| Compound | Space group | Theory | Result | lab value |
|---|---|---|---|---|
| Li6NaSbO6 | R-3m | DFT (r2SCAN) | electron density-of-states effective mass 0.49 mₑ; effective density of states at the conduction band edge at 300 K 8.7e+18 cm⁻³; energy separation between the two lowest conduction bands 3.15 eV; hole effective mass 1.8 mₑ; hole DOS mass mdh 2.1 mₑ; NV (300 K) 7.4e+19 cm⁻³ | - |
| 1T-TiSe2 | P-3m1 | r²SCAN+rVV10 | B/G 1.46; speed of sound (longitudinal) 3.68 km s⁻¹; shear wave velocity 2.20 km s⁻¹; average sound velocity 2.44 km s⁻¹; Debye temperature 259 K; minimum phonon thermal conductivity 0.57 W/(m·K) | Debye temperature 251 K (hexagonal layered, charge density wave state, powder, calorimetric, heat capacity) |
| WPt4 | I4/m | DFT (r2SCAN) | elastic modulus c11 424 GPa; elastic modulus c12 218 GPa; elastic modulus c13 242 GPa; elastic modulus c33 422 GPa; elastic modulus c44 151 GPa; elastic modulus c66 110 GPa | - |
| Al2InAu8 | C2/m | DFT (r2SCAN) | cell volume per atom 17.6 Å³/atom | - |
| HgCeSbO | P4/nmm | DFT (r2SCAN) | cell volume per atom 22.8 Å³/atom | - |
| Bi6SnLa2 | C2/m | r²SCAN+rVV10 | per-atom electron population of the occupied La(5d) states 2.3; occupied La 5d band center relative to the Fermi level -2.24 eV; per-atom electron population of the occupied La(4f) states 0.2; occupied La 4f band center relative to the Fermi level -1.23 eV; per-atom electron population of the occupied Sn(5s) states 1.6; occupied Sn 5s band center relative to the Fermi level -7.02 eV | - |
| VTl2Br4 | Pbam | r²SCAN+U+rVV10 | V spin moment magnitude (with SOC) 2.58 Bohr magnetons; total spin moment (SOC included) 3.00 μB per formula unit | - |
| CuK4CsAs2 | P6_3/mmc | r²SCAN with spin–orbit coupling | SOC-induced valence-band spin splitting 0.00 meV; VB spin-splitting coefficient α 0.00 eV Å; spin splitting ΔCB 0.00 meV; linear spin-splitting coefficient of the conduction band 0.00 eV Å | - |